## HgInPTe [R3m, #160]
r²SCAN results
V/N: 30.1 A^3/atom

## α-quartz germanium oxide [P3121, #152], -0.8% uniaxial strain parallel to [1-100]
MACE-MPA-0+D3(BJ) (machine-learned potential) results
V/N: 13.7 A^3/atom
expt.: unstrained GeO2 (P3221): volume 13.53 Å³/atom (diffraction)

## CaMn2As2 [P-3m1, #164], +1% equibiaxial strain in (0001)
HSE06 results
remark: not the ground state
V/N: 23.3 A^3/atom

## Ir4CuAl3 [P4/mmm, #123]
r²SCAN results
V/N: 13.3 A^3/atom

## InGa3P4 [P3m1, #156], -1.2% equibiaxial strain in (10-10)
r2SCAN0 results
V/N: 21.0 A^3/atom

## TaMoRhPt [Pmmm]
r²SCAN results
V/N: 15.3 A^3/atom

## MgLu2Zn [Fm-3m, #225]
WC results
V/N: 21.8 A^3/atom

## HfTiRuPtSb2 [Cc, #9]
PET-MAD-S 1.6 (machine-learned potential) results
V/N: 20.2 A^3/atom

## Ca2RuN2 [I4/mmm, #139]
GGA-PBEsol results
V/N: 15.4 A^3/atom

## CaPd5 [P6/mmm, #191]
GGA-PBEsol results
V/N: 17.5 A^3/atom
expt.: volume 16.15 Å³/atom (diffraction)

## BaAu2Te2 [I4/mmm, #139]
r²SCAN results
V/N: 28.6 A^3/atom

## Sr2AgAuO4 [C2/m, #12]
GGA-PBEsol results
V/N: 15.3 A^3/atom

## SrCo2B2N [I4/mmm], at 5 GPa
GGA-PBEsol results
V/N: 10.5 A^3/atom

## In5Al2As4P3 [R3m, #160]
r²SCAN results
V/N: 25.7 A^3/atom

## Ga4B3P7 [R3m, #160]
r2SCAN+D3(BJ)-ATM results
V/N: 16.3 A^3/atom

## BaAsSi [P-6m2, #187]
r²SCAN results
V/N: 27.8 A^3/atom

## Ge3STe5 [P3m1, #156]
SCAN+rVV10 results
V/N: 25.8 A^3/atom

## Al2PAs [Pmc21, #26], +1% uniaxial strain parallel to [100]
mBEEF results
V/N: 21.7 A^3/atom

## NiAgIn2 [P-3m1]
BEEF-vdW results
V/N: 21.5 A^3/atom

## TaNb2Ag6In3 [Cmmm, #65]
GGA-PBEsol results
V/N: 18.0 A^3/atom

## YHfCu4Al2 [P-6m2, #187]
rVV10 results
V/N: 16.6 A^3/atom

## Na2CuGaF6 [C2/m]
r2SCAN+D4 results
V/N: 13.6 A^3/atom

## CaZn2Si [R-3m]
HSE06 results
V/N: 20.7 A^3/atom

## TaNi3 [Pm-3n]
GGA-PBEsol results
V/N: 12.1 A^3/atom
expt.: TaNi3 (Pmmn): volume 12.34 Å³/atom (diffraction)

## RbLiWO4 [I-4, #82], -1.2% uniaxial strain parallel to [001]
HSE06 results
V/N: 19.1 A^3/atom

## P3O4Br [P4/mmm]
LDA results
V/N: 11.7 A^3/atom

## ScNbP2 [R3m, #160]
optB88-vdW results
V/N: 17.4 A^3/atom

## CaMgSeS [Amm2], -2.4% uniaxial strain along [010]
MACE-MPA-0 (machine-learned potential) results
V/N: 24.1 A^3/atom

## Mg3NP [Pm-3m, #221]
PET-MAD-S 1.6 (machine-learned potential) results
V/N: 14.2 A^3/atom

## B2PAs [P-4m2, #115], under 4 GPa
r²SCAN results
V/N: 12.3 A^3/atom

## Sr2ZnNi3Si4N2 [C222]
PET-OMat-S (machine-learned potential) results
V/N: 15.3 A^3/atom

## MnP-type cobalt monoarsenide
GGA-PBEsol results
V/N: 12.8 A^3/atom
expt.: volume 13.52 Å³/atom (diffraction)